First-principles data

Q: What does vdW-DF-cx give for Pd3 S4 (R-3m, #166)?
A: The total magnetic moment per atom is 0.00 μ_B/atom.

Q: What does r²SCAN give for the (201) surface of Zr2TiN2 (C2/m)?
A: The surface energy per unit area is 1.96 J m⁻².

Task: estimate the r2SCAN+U result for Rb2WF6 (P-3m1).
Answer: formation energy from the elements -2.97 eV/atom

Task: estimate the r2SCAN+rVV10 result for Bi1 Nb1 O6 Ti1 (Pna21, #33).
Answer: bulk modulus K 156 GPa

Q: What does the study of a defect in DD-RSH-CAM (with r2SCAN+rVV10's lattice and size correction) give for interstitial Be in HgCd4S5 (R3m)?
A: The DD-RSH-CAM donor ionization energy is 0.15 eV and the min(E_T − E_V, E_C − E_T) for the deepest defect level in DD-RSH-CAM is 0.15 eV.

Task: estimate the r2SCAN+rVV10 result for chalcopyrite AgAlSe2.
Answer: surface energy γ of the (001) face with its energetically favored termination 0.67 J m⁻²

Experiment gives ZrS2 (P-3m1) a density of 3.87 g/cm³ (hexagonal).
Task: estimate the rev-vdW-DF2 result for 1T-ZrS2.
Answer: theoretical density 3.83 g/cm^3 and energy above the lowest-energy combination of other phases -40 meV/atom

Experiment gives Mg2SiO4 (forsterite, Pnma) a band gap of 7.8 eV.
Task: estimate the G₀W₀@r2SCAN result for β-Mg2SiO4.
Answer: one-shot GW band gap 8.40 eV

Q: What does r2SCAN+rVV10 give for As1 Mo1(11-22) (P-6m2, #187)?
A: The surface energy per unit area is 2.02 J m⁻².

Q: What does r²SCAN give for Mn1 Pd4(2 3 1) (I4/m, #87)?
A: The surface energy per unit area is 1.70 J m⁻².

Q: What does the study of a defect in HSE06 (with r2SCAN+rVV10's lattice and size correction) give for S on N's site in (NO2)AsF6 (C2/m)?
A: The defect acceptor ionization energy E_A − E_V calculated with HSE06 is 3.51 eV, the deepest defect level from the nearest band edge (HSE06) is 2.60 eV and the dopant donor ionisation energy from the conduction-band edge calculated with HSE06 is 2.60 eV.

Q: What does r2SCAN+rVV10 give for Ge1 Te4 Zn2(1 1 2) (I-4, #82) (remark: may be polar)?
A: The surface energy per unit area is 0.56 J m⁻².

Task: estimate the r²SCAN result for the point defect Al_i in Hf6 N5 (C2/m, #12).
Answer: Al–host binding energy for a single guest atom -4.97 eV, intercalation voltage for one added Al atom -1.66 V, volume change on inserting one Al atom 16.6 Å³ and total magnetic moment of the cell with one extra Al atom relative to the pristine cell 0.00 Bohr magnetons

Q: What does DD-r2SCANH with spin-orbit coupling give for Ga2GeTe (I-42d)?
A: The calculated VBM–CBM gap is 0.83 eV.

Task: estimate the GGA-PBEsol result for Ge1 Pt7 (Fm-3m, #225).
Answer: theoretical density 19.86 g/cm^3, energy above the lowest-energy combination of other phases 19 meV/atom and electronic density of states at the Fermi level N(E_F) 1.16 per eV per atom

Q: What does r²SCAN give for CrZr23N12 (Pmm2)?
A: The theoretical density is 6.71 g/cm^3, the energy above the lowest-energy combination of other phases is 52 meV/atom, the cohesive energy E_c is 6.65 eV/atom and the electronic density of states at the Fermi level N(E_F) is 0.43 per eV per atom.

Task: estimate the r²SCAN result for the (10-11) surface of GdNi3AlB (P6/mmm).
Answer: E_vac − E_F 3.34 eV

Task: estimate the r2SCANh result for Hf7Ti(CN2)16 (C2).
Answer: total magnetic moment per atom 0.00 μ_B/atom

Q: What does r²SCAN give for the (001) surface of YGeTe3 (P21/m)?
A: The E_vac − E_F is 5.54 eV.

Q: What does r²SCAN give for Hf1 O4 Zn2 (P4122, #91)?
A: The self-trapping energy of the hole polaron is 0.524 eV and the ε_STH − ε_VBM is 1.37 eV.

Task: estimate the r²SCAN result for Gd4NiTe2 (Pnma).
Answer: largest local moment 7.33 Bohr magnetons, magnetization 1.89 T, absolute value of the spin polarization at E_F 4 % and magnetic energy difference ΔE = E_other − E_FM (lowest-energy other order) 5 meV per magnetic atom

When O7 Sr2 Ta2 (Cmcm) is measured, the band gap is 4.6 eV.
Q: What does G₀W₀@r2SCAN give for O7 Sr2 Ta2 (Cmcm, #63)?
A: The one-shot GW band gap is 5.05 eV.

Task: estimate the r²SCAN result for Pd5 Se2 (C2/c, #15).
Answer: formation energy from the elements -0.20 eV/atom

Task: estimate the r2SCAN+rVV10 result for the (001) surface of Sn3Te (P4/mmm).
Answer: surface energy per unit area 0.46 J m⁻²

Q: What does r²SCAN give for Mo1 Ru3(20-21) (P-6m2, #187)?
A: The surface energy per unit area is 2.95 J m⁻².

Q: What does r2SCAN+rVV10 give for La3 N2 (C2/m, #12) (remark: the magnetic order is undecided)?
A: The largest local moment is 0.08 Bohr magnetons, the magnetization is 0.14 T and the absolute value of the spin polarization at E_F is 4 %.

Q: What does r2SCAN+rVV10 give for Cd2 Mg1 Se3 (Cc, #9)?
A: The theoretical density is 4.88 g/cm^3, the energy above the lowest-energy combination of other phases is 9 meV/atom and the cohesive energy E_c is 3.06 eV/atom.

Task: estimate the r²SCAN result for Ga1 N4 P1 Zn2(1 1 0) (I-4, #82) (remark: may be polar).
Answer: surface energy per unit area 2.28 J m⁻²

Q: What does HSE give for Ge4 O9 Pb1 (C2, #5)?
A: The calculated VBM–CBM gap is 5.30 eV.

Q: What does the study of doping limits (r2SCAN, against HSE06's band edges) give for S1 Se2 Te1 Zn4 (I-42m, #121)?
A: The E_C − E_F at the n-type doping limit is -0.01 eV and the p-type dopability limit above the valence band edge is -0.33 eV.

Task: estimate the HSE06 (on a learned potential's structures, which DFT didn't relax again where its forces were small, with any size correction from that potential's own relaxations, and in HSE06's lattice) result for Mo3 Ni2 O8 (P63mc, #186).
Answer: HSE06 diffusion barrier for interstitial copper along the most favourable path 1.183 eV

Task: estimate the HSE result for Ga1 N1 O2 Zn2 (Cmc21, #36).
Answer: calculated E_g (direct) 2.62 eV and calculated E_gap with SO coupling 2.62 eV